{"formula": "Mn2B", "sg": "I4/mcm", "case": "on the lattice of Ni2B", "xc": "DFT (PBEsol)", "mean density of states in a window of roughly ±0.2 eV centred on E_F [states/eV per atom]": 0.942}
{"formula": "B2 rhodium aluminide", "sg": "Pm-3m, cubic", "case": "external pressure of 4.5 GPa", "xc": "DFT (r2SCAN)", "mean density of states in a window of roughly ±0.2 eV centred on E_F [states/eV per atom]": 0.230, "⟨v_F⟩ [10⁵ m/s]": 6.287, "direction-averaged ω_p [eV]": 5.025, "orientation-averaged ρλ product [10⁻¹⁶ Ω m²]": 17.31}
{"formula": "lutetium dihydride", "sg": "Fm-3m, cubic", "case": "using the ScH2 cell parameters", "xc": "DFT (r2SCAN)", "mean density of states in a window of roughly ±0.2 eV centred on E_F [states/eV per atom]": 0.165, "⟨v_F⟩ [10⁵ m/s]": 8.036, "direction-averaged ω_p [eV]": 5.635, "orientation-averaged ρλ product [10⁻¹⁶ Ω m²]": 12.68}
{"formula": "CdZn2O3", "sg": "I4/mmm", "xc": "DFT (PBEsol)", "remark": "doubtful", "mean density of states in a window of roughly ±0.2 eV centred on E_F [states/eV per atom]": 0.013}
{"formula": "NbGa3", "sg": "I4/mmm", "xc": "PBE+rVV10L", "mean density of states in a window of roughly ±0.2 eV centred on E_F [states/eV per atom]": 0.163, "⟨v_F⟩ [10⁵ m/s]": 3.392}
{"formula": "NiAs-type SnCu", "sg": "P63/mmc", "case": "+2% uniaxial strain along [0001], other dimensions held", "xc": "DFT (PBEsol)", "mean density of states in a window of roughly ±0.2 eV centred on E_F [states/eV per atom]": 0.336, "⟨v_F⟩ [10⁵ m/s]": 11.45, "direction-averaged ω_p [eV]": 8.125, "free-carrier plasma energy in the ab plane [eV]": 8.428, "intraband plasma energy for polarisation parallel to the c axis [eV]": 7.481, "orientation-averaged ρλ product [10⁻¹⁶ Ω m²]": 9.078}
{"formula": "RuMo", "sg": "P-3m1, trigonal", "xc": "DFT (r2SCAN)", "mean density of states in a window of roughly ±0.2 eV centred on E_F [states/eV per atom]": 0.840, "⟨v_F⟩ [10⁵ m/s]": 4.589, "direction-averaged ω_p [eV]": 6.646, "free-carrier plasma energy in the ab plane [eV]": 7.308, "orientation-averaged ρλ product [10⁻¹⁶ Ω m²]": 6.492, "basal-plane ρλ [10⁻¹⁶ Ω m²]": 5.361}
{"formula": "fcc iridium", "sg": "Fm-3m, cubic", "case": "+3% (001) biaxial strain", "xc": "DFT-LDA", "mean density of states in a window of roughly ±0.2 eV centred on E_F [states/eV per atom]": 0.966, "⟨v_F⟩ [10⁵ m/s]": 7.509, "direction-averaged ω_p [eV]": 10.45, "free-carrier plasma energy in the ab plane [eV]": 10.57, "intraband plasma energy for polarisation parallel to the c axis [eV]": 10.19, "orientation-averaged ρλ product [10⁻¹⁶ Ω m²]": 3.716, "expt.": "Ir (Fm-3m): product of resistivity and mean free path = 3.8 10⁻¹⁶ Ω m² (film, 295 K, by Fuchs' model, Fuchs-Sondheimer fit of resistivity against thickness)"}
{"formula": "CuAl2-type dichromium boride", "xc": "DFT (PBEsol)", "mean density of states in a window of roughly ±0.2 eV centred on E_F [states/eV per atom]": 0.866, "Voigt–Reuss–Hill shear modulus [GPa]": 200.0, "Young's modulus (Voigt–Reuss–Hill average) [GPa]": 495.2, "single-crystal elastic constant C11 [GPa]": 553.8, "single-crystal elastic constant C12 [GPa]": 188.8, "single-crystal elastic constant C13 [GPa]": 206.6}
{"formula": "SrSnGe", "sg": "P-6m2, hexagonal", "xc": "r2SCAN+rVV10", "mean density of states in a window of roughly ±0.2 eV centred on E_F [states/eV per atom]": 0.414, "⟨v_F⟩ [10⁵ m/s]": 7.349, "direction-averaged ω_p [eV]": 4.963, "free-carrier plasma energy in the ab plane [eV]": 5.495, "intraband plasma energy for polarisation parallel to the c axis [eV]": 3.672, "orientation-averaged ρλ product [10⁻¹⁶ Ω m²]": 17.20}
{"formula": "B2 ruthenium aluminide", "sg": "Pm-3m, cubic", "case": "+4.5% shear, axes [110] and [001]", "xc": "DFT (r2SCAN)", "mean density of states in a window of roughly ±0.2 eV centred on E_F [states/eV per atom]": 0.753, "⟨v_F⟩ [10⁵ m/s]": 5.765, "direction-averaged ω_p [eV]": 7.974, "orientation-averaged ρλ product [10⁻¹⁶ Ω m²]": 5.626, "strain energy per atom [meV atom⁻¹]": 11.32, "shear stress component [GPa]": 6.117}
{"formula": "MoTaW2", "sg": "P4/mmm, tetragonal", "case": "using the TiTaW2 cell parameters", "xc": "DFT (PBEsol)", "mean density of states in a window of roughly ±0.2 eV centred on E_F [states/eV per atom]": 0.379, "⟨v_F⟩ [10⁵ m/s]": 7.856, "direction-averaged ω_p [eV]": 6.961, "free-carrier plasma energy in the ab plane [eV]": 6.916, "intraband plasma energy for polarisation parallel to the c axis [eV]": 7.049, "orientation-averaged ρλ product [10⁻¹⁶ Ω m²]": 9.911}
{"formula": "Ti2AlN", "sg": "P63/mmc", "case": "-1.2% biaxial strain in the (0001) plane", "xc": "revPBE", "mean density of states in a window of roughly ±0.2 eV centred on E_F [states/eV per atom]": 0.457}
{"formula": "HfTi2NbN4", "sg": "P-6m2", "case": "on the lattice of HfZr2NbN4", "xc": "vdW-DF-cx", "mean density of states in a window of roughly ±0.2 eV centred on E_F [states/eV per atom]": 0.477}
{"formula": "CaNi2Si2", "sg": "I4/mmm", "xc": "DFT (PBEsol)", "mean density of states in a window of roughly ±0.2 eV centred on E_F [states/eV per atom]": 0.579, "Voigt–Reuss–Hill shear modulus [GPa]": 58.21, "Young's modulus (Voigt–Reuss–Hill average) [GPa]": 149.5, "single-crystal elastic constant C11 [GPa]": 200.4, "single-crystal elastic constant C12 [GPa]": 52.44, "single-crystal elastic constant C13 [GPa]": 86.98}
{"formula": "Ta2WN3", "sg": "P-6, hexagonal", "xc": "DFT (PBE)", "mean density of states in a window of roughly ±0.2 eV centred on E_F [states/eV per atom]": 0.371}
{"formula": "WNbC2", "sg": "Pmm2, orthorhombic", "case": "using the WVC2 cell parameters", "xc": "revPBE", "mean density of states in a window of roughly ±0.2 eV centred on E_F [states/eV per atom]": 0.524, "⟨v_F⟩ [10⁵ m/s]": 4.178}
{"formula": "anti-rutile dititanium nitride", "xc": "WC", "mean density of states in a window of roughly ±0.2 eV centred on E_F [states/eV per atom]": 0.492}
{"formula": "Nb2MoCN2", "sg": "P3m1, trigonal", "xc": "DFT (PBE)", "mean density of states in a window of roughly ±0.2 eV centred on E_F [states/eV per atom]": 0.237}
{"formula": "NiCl", "sg": "Fm-3m", "xc": "DFT (r2SCAN)", "mean density of states in a window of roughly ±0.2 eV centred on E_F [states/eV per atom]": 0.754, "⟨v_F⟩ [10⁵ m/s]": 3.033, "degree of spin polarisation around E_F [%]": -100, "largest single-site spin moment (m_max) [μB]": 0.932}
{"formula": "SrZn2Sb2", "sg": "P-3m1, trigonal", "xc": "WC", "mean density of states in a window of roughly ±0.2 eV centred on E_F [states/eV per atom]": 0.041}
{"formula": "B2 ScAg", "sg": "Pm-3m, cubic", "case": "external pressure of 7.5 GPa", "xc": "PW91", "mean density of states in a window of roughly ±0.2 eV centred on E_F [states/eV per atom]": 0.809, "⟨v_F⟩ [10⁵ m/s]": 4.533}
{"formula": "3R-calcium disilicide", "sg": "R-3m, rhombohedral", "xc": "DFT (PBEsol)", "mean density of states in a window of roughly ±0.2 eV centred on E_F [states/eV per atom]": 0.251, "⟨v_F⟩ [10⁵ m/s]": 4.099, "direction-averaged ω_p [eV]": 2.430, "free-carrier plasma energy in the ab plane [eV]": 2.155, "intraband plasma energy for polarisation parallel to the c axis [eV]": 2.903, "orientation-averaged ρλ product [10⁻¹⁶ Ω m²]": 37.90}
{"formula": "hexagonal close-packed osmium", "case": "+0.75% shear, axes [0001] and [1-100]", "xc": "DFT (r2SCAN)", "mean density of states in a window of roughly ±0.2 eV centred on E_F [states/eV per atom]": 0.574, "⟨v_F⟩ [10⁵ m/s]": 8.190, "direction-averaged ω_p [eV]": 8.627, "orientation-averaged ρλ product [10⁻¹⁶ Ω m²]": 5.557, "strain energy per atom [meV atom⁻¹]": 0.664, "shear stress component [GPa]": 2.024}